{"formula": "orthorhombic Co-Ru-Ag compound CoRuAg14", "sg": "Cmmm", "xc": "r²SCAN", "magnetic moment [μ_B/atom]": 0.21}
{"formula": "hexagonal tantalum molybdenum carbide TaMoC2", "sg": "P-6m2", "case": "[0001]–[11-20] shear strain: +2.25%", "xc": "MN15-L", "DOS near E_F (about ±0.2 eV) [states/eV per atom]": 0.484, "mean magnitude of the group velocity on the Fermi surface [10⁵ m/s]": 3.789}
{"formula": "C20H8N2S4", "sg": "P21", "xc": "HSE12", "calculated band gap [eV]": 2.47}
{"formula": "tetragonal rubidium lithium selenide RbLiSe", "sg": "P4/nmm", "case": "uniaxial strain ε = -1.2% along [100]", "xc": "GGA-PBEsol", "calculated band gap [eV]": 2.36}
{"formula": "tetragonal Zr-Pd compound ZrPd8", "sg": "I4/mmm", "xc": "EAM (force field)", "G_Hill [GPa]": 34.54, "Hill-averaged Young's modulus [GPa]": 96.33, "C11 [GPa]": 215.4, "C12 [GPa]": 104.7, "C13 [GPa]": 140.0, "C33 [GPa]": 172.3}
{"formula": "rhombohedral boron monoselenide", "sg": "R3m", "xc": "rev-vdW-DF2", "calculated E_g (direct) [eV]": 2.953}
{"formula": "monoclinic rubidium zinc bromide RbZn2Br5", "sg": "C2", "xc": "PET-MAD-S 1.6 (machine-learned potential)", "frequency of the lowest Γ-point optical mode (negative values denote imaginary frequencies) [cm⁻¹]": 18.85}
{"formula": "trigonal Y2STeH2", "sg": "P-3m1", "xc": "GGA-PBEsol", "calculated E_g (direct) [eV]": 1.519}
{"formula": "trigonal Au-Pd-Cu-Sn compound AuPd2CuSn2", "sg": "P3m1", "case": "uniaxial strain ε = +0.5% along [1-100]", "xc": "PET-OMat-S (machine-learned potential)", "average volume per atom [Å3/atom]": 17.6}
{"formula": "trigonal zirconium molybdate", "sg": "P-3m1", "case": "pressure: 1.5 GPa", "xc": "rev-vdW-DF2", "average volume per atom [Å3/atom]": 13.9, "experiment": "ZrMo2O8 (C2/c) at ambient pressure: volume 13.00 Å³/atom (diffraction)"}
{"formula": "monoclinic Rh-Ag-Cu compound RhAg3Cu4", "sg": "P2/m", "case": "under biaxial strain of +2.4% in the (001) plane", "xc": "r²SCAN", "DOS near E_F (about ±0.2 eV) [states/eV per atom]": 0.486, "strain-induced change in total energy [meV per atom]": 11.67, "mean in-plane stress (negative in compression) [GPa]": 5.095}
{"formula": "monoclinic barium strontium magnesium germanide Ba4Sr3MgGe4", "sg": "Pm", "xc": "PET-OMat-S (machine-learned potential)", "average volume per atom [Å3/atom]": 35.1}
{"formula": "Sc2LiAgS4", "sg": "Ima2", "case": "on the lattice of Sc2LiAgSe4", "xc": "HSE", "mean nearest-neighbour distance [Å]": 2.587, "⟨d⟩ from the S site to its 5 NNs [Å]": 2.675}
{"formula": "tetragonal Fe-Pt-Ni compound Fe6PtNi", "sg": "P4/mmm", "case": "P4/mmm-type order, 33% pairs of dissimilar atoms", "xc": "GGA-PBEsol", "average volume per atom [Å3/atom]": 11.8}
{"formula": "tetragonal Ti-Co-Ag-Ir compound Ti2Co4AgIr", "sg": "P4/mmm", "xc": "MACE-MPA-0 (machine-learned potential)", "average volume per atom [Å3/atom]": 12.9}
{"formula": "orthorhombic Lu2Cu2SrPbS6", "sg": "Amm2", "xc": "MS-PBEl", "remark": "doubtful", "directionally averaged hole effective mass (harmonic mean) [m_0]": 1.213}
{"formula": "monoclinic Pt3Si", "xc": "r2SCAN+D3(BJ)-ATM", "average volume per atom [Å3/atom]": 14.8}
{"formula": "orthorhombic chromium diarsenide", "sg": "Pnnm", "case": "90° spin-spiral state", "xc": "HSE", "magnetic moment [μ_B/atom]": 0.00}
{"formula": "cubic titanium iron cobalt germanide TiFeCoGe", "sg": "F-43m", "xc": "MACE-MPA-0 (machine-learned potential)", "bulk modulus B_0 [GPa]": 227}
{"formula": "orthorhombic strontium mercury fluoride SrHgF4", "sg": "Cmcm", "xc": "r²SCAN", "ΔH_f [eV per atom]": -2.78}
{"formula": "rhombohedral Ga3Al5As3Sb5", "sg": "R3m", "xc": "GGA-PBEsol", "bulk modulus B_0 [GPa]": 58}
{"formula": "Pb4SnSe3Te2", "sg": "R3m", "case": "+0.75% biaxial strain in the (11-20) plane", "xc": "r²SCAN", "cell length c [Å]": 54.88, "mass density [g/cc]": 7.594, "mean nearest-neighbour distance [Å]": 3.015}
{"formula": "rhombohedral nickel gallium selenide Ni3Ga2Se2", "sg": "R-3m", "xc": "GGA-PBEsol", "average volume per atom [Å3/atom]": 14.7}
{"formula": "monoclinic SnCd5S2Se4", "sg": "C2/m", "xc": "r²SCAN", "ΔH_f [eV per atom]": -0.62}
{"formula": "tetragonal GaAl4N2P3", "sg": "I-4m2", "case": "+1% strain along the [001] axis, no transverse cell relaxation", "xc": "HSE", "calculated E_g (direct) [eV]": 0.567, "strain-induced change in total energy [meV per atom]": 0.788, "axial stress under uniaxial loading (tensile positive) [GPa]": 1.565}
{"formula": "hexagonal MoClI3", "sg": "P6_3mc", "xc": "B1WC", "maximum local spin moment [μ_B]": 1.563}
{"formula": "hexagonal gold copper iron oxide AuCuFe2O4", "sg": "P-6m2", "xc": "HSE", "calculated band gap [eV]": 0.99}
{"formula": "monoclinic Sn7S2Se2Te3", "sg": "C2/m", "case": "uniaxial strain ε = +1.5% along [100]", "xc": "GGA-PBEsol", "average volume per atom [Å3/atom]": 27.8}
{"formula": "monoclinic Pb3STeSe", "sg": "C2/m", "case": "biaxially strained by +2.4% in the (100) plane, cell otherwise fixed", "xc": "r2SCAN+rVV10", "calculated band gap [eV]": 0.68}
{"formula": "hexagonal iron tin germanide Fe3Sn2Ge", "sg": "P6/mmm", "case": "parallel (FM) spin order", "xc": "DFT-LDA", "DOS near E_F (about ±0.2 eV) [states/eV per atom]": 0.843, "maximum local spin moment [μ_B]": 1.562}
{"formula": "monoclinic Rh-Ru compound Rh3Ru5", "sg": "P2/m", "xc": "GGA-PBEsol", "average volume per atom [Å3/atom]": 13.4}
{"formula": "orthorhombic zirconium cobalt nickel germanide ZrCo5NiGe6", "sg": "Cmm2", "case": "under biaxial strain of +1% in the (010) plane", "xc": "MACE-MPA-0 (machine-learned potential)", "strain-induced change in total energy [meV per atom]": 2.913, "mean in-plane stress (negative in compression) [GPa]": 3.396}